DFT results

We ran an optimally tuned hybrid (PBE-based, with a spin-orbit correction) on Rb2H(OH) (Cm) and found that its theoretical excess of the least direct gap over the band gap, by the optimally tuned hybrid is 0.02 eV.

We ran DFT (r2SCAN) on YRu$_{3}$Si$_{2}$ (P6/mmm, #191) and found that its formation energy is -0.70 eV per atom.

We ran DFT (r2SCAN) on TmHg$_{3}$ (P6$_{3}$/mmc, #194) and found that its formation energy is -0.38 eV per atom.

When LiMoO$_{3}$ (P2$_{1}$/c, #14) is calculated with DFT (r2SCAN), the formation energy is -2.19 eV per atom.

We ran HSE06+D3 on SiAsH (Pnma, #62) and found that its volume is 16.2 Å³ per atom.

We ran a calculation of effective masses (r²SCAN on HSE06's structure, without spin-orbit coupling) on CaGa$_{2}$N$_{2}$ (R-3m, #166) and found that its mean hole mass in r2SCAN is 0.39 mₑ, its density-of-states mass of the electrons is 0.21 mₑ, its electron mass in the lightest direction is 0.16 mₑ, its electron mass in the heaviest direction is 0.25 mₑ, its electrons' distance to the next band at their edge is 2.12 eV and its density-of-states mass of the holes is 0.72 mₑ.

When SeS$_{2}$ (selenium disulfide) (R-3m, #166) is calculated with rev-vdW-DF2, the formation energy is 0.21 eV per atom.

When Li$_{2}$MgGeSe$_{4}$ (I-4, #82) is calculated with DFT (r2SCAN), the formation energy is -1.06 eV per atom.

We ran the Bethe-Salpeter equation (on r²SCAN's bands) on K3B6O10Br (R3m) (gap: G0W0) and found that its binding energy of the lowest singlet exciton by the Bethe-Salpeter equation is 1.355 eV, its height of the first bright exciton above the lowest singlet is 0.000 meV, its separation of the lowest singlet from the first that isn't dark is 0.000 meV, its total oscillator strength of the first bright exciton is 0.89 per nm³, its best-polarised oscillator strength of the first bright exciton is 2.7 per nm³ and its height of the lowest singlet exciton above the lowest triplet is 296.9 meV.

When NaIrS2 (Fd-3m) is calculated with r²SCAN+rVV10 (remark: without LO-TO splitting), the highest zone-center phonon frequency is 373 cm⁻¹.

We ran DFT (r2SCAN) on La2Pd6B (P4/mmm) and found that its density is 9.73 g/cm³, its energy above competing phases is 57 meV/atom, its cohesive energy is 5.01 eV/atom and its states at Fermi level is 0.44 per eV per atom.

We ran r²SCAN+rVV10 on β-hafnium nitride bromide and found that its theoretical band gap is 2.11 eV.

We ran self-consistent phonons (a learned potential corrected by r²SCAN, on DFT's structure as the potential relaxed it when warm) on K$_{2}$Sn$_{2}$O$_{3}$ (I2$_{1}$3, #199) and found that its vibrational free energy at 300 K by SCPH in a potential corrected to r2SCAN is -9.1 meV per atom and its anharmonicity σ at 300 K by SCPH in a potential corrected to r2SCAN is 0.26.

When Ti$_{3}$InH (Pm-3m, #221) is calculated with DFT (r2SCAN), the density is 5.97 g/cm³, the energy above competing phases is -15 meV/atom, the cohesive energy is 4.08 eV/atom and the states at Fermi level is 0.81 per eV per atom.

When BiInTeSe$_{2}$ (R3m, #160) is calculated with HSE06+D3, the net magnetic moment is 0.00 μB per atom.

When CsPSe2 (C2/m) is calculated with hybrid DFT (HSE06), the theoretical least direct gap is 2.12 eV, the density is 3.18 g/cm³ and the energy above competing phases is 98 meV/atom.

We ran r²SCAN+D4 on Ge$_{2}$Se$_{3}$Cl$_{2}$ (Imm2, #44) and found that its energy above competing phases is 13 meV/atom.

We ran DFT (r2SCAN) on CsCl-type MgPd and found that its formation energy is -0.71 eV per atom.

When Ca$_{4}$Mg (P6$_{3}$/mmc, #194) is calculated with DFT (r2SCAN), the density is 1.56 g/cm³, the energy above competing phases is 86 meV/atom, the cohesive energy is 1.96 eV/atom and the states at Fermi level is 1.00 per eV per atom.

When RuCd$_{2}$H$_{6}$ (R-3, #148) is calculated with r²SCAN+rVV10, the volume is 9.1 Å³ per atom.

We ran r²SCAN+D4 on I2O5 (P21/c) (remark: without LO-TO splitting) and found that its highest zone-center phonon frequency is 843 cm⁻¹. Measurements on I2O5 (P21/c) find a highest zone-centre phonon of 834 cm⁻¹ (Raman spectroscopy).

We ran DFT (r2SCAN) on TlThSe (P4/nmm) and found that its volume is 27.1 Å³ per atom.

We ran r²SCAN+rVV10 on NaLaRhH$_{6}$ (P4$_{2}$/mmc, #131) and found that its density is 4.70 g/cm³, its energy above competing phases is 8 meV/atom, its cohesive energy is 3.34 eV/atom and its states at Fermi level is 0.04 per eV per atom.

We ran DFT (r2SCAN) on wurtzite boron nitride and found that its volume is 5.9 Å³ per atom. Experimentally, BN (F-43m) has a volume of 5.91 Å³/atom (diffraction).

When NbVB$_{4}$ (P6/mmm, #191) is calculated with DFT (r2SCAN), the phonon-limited resistivity at 300 K along the best direction in r2SCAN is 10.10 μΩ cm, the ratio of the highest to the lowest resistivity by direction in r2SCAN is 1.12, the phonon-limited resistivity at 77 K by Ziman's formula in r2SCAN is 0.64 μΩ cm, the rise of the phonon-limited resistivity with temperature at 300 K is 0.466 % per K, the Drude lifetime of the electrons at 300 K in r2SCAN is 10.7 fs and the plasma energy in r2SCAN is 6.61 eV.

We ran a calculation of effective masses (r²SCAN on HSE06's structure, without spin-orbit coupling) on Y$_{2}$TeO$_{6}$ (P321, #150) and found that its hole mass in the lightest direction is 6.11 mₑ, its hole mass in the heaviest direction is 8.36 mₑ, its holes' distance to the next band at their edge is 0.17 eV, its electrons' least distance to the next band, among the states near their edge is 0.17 eV, its holes' least distance to the next band, among the states near their edge is 0.02 eV and its distance from the electrons' edge to the other spin's is 0.00 eV.

We ran DFT (r2SCAN) on Ba$_{7}$B$_{16}$O$_{31}$ (P1, #1) and found that its density is 3.61 g/cm³ and its cohesive energy is 6.58 eV/atom.

When CsLuZnTe$_{3}$ (Cmcm, #63) is calculated with r²SCAN+rVV10, the formation energy is -1.26 eV per atom.

When MgNiZnSi (P6$_{3}$mc, #186) is calculated with DFT (r2SCAN), the phonon-limited resistivity at 300 K along the best direction in r2SCAN is 9.74 μΩ cm, the ratio of the highest to the lowest resistivity by direction in r2SCAN is 4.02, the phonon-limited resistivity at 77 K by Ziman's formula is 1.63 μΩ cm, the rise of the phonon-limited resistivity with temperature at 300 K in r2SCAN is 0.384 % per K, the Drude lifetime of the electrons at 300 K in r2SCAN is 12.9 fs and the plasma energy in r2SCAN is 5.40 eV.

We ran DFT (r2SCAN) on Cu$_{2}$Sb (dicopper antimonide) (P4/nmm, #129) and found that its volume is 16.1 Å³ per atom. In experiments on it, the volume is 16.28 Å³/atom (diffraction).

When LiCaGe (Pnma, #62) is calculated with DFT (r2SCAN), the density is 3.08 g/cm³, the energy above competing phases is 70 meV/atom, the cohesive energy is 3.04 eV/atom and the states at Fermi level is 0.58 per eV per atom.

We ran r²SCAN, from the optical spectrum on CaYCo4B4 (P4/mmm) and found that its plasma energy of the free electrons is 3.50 eV.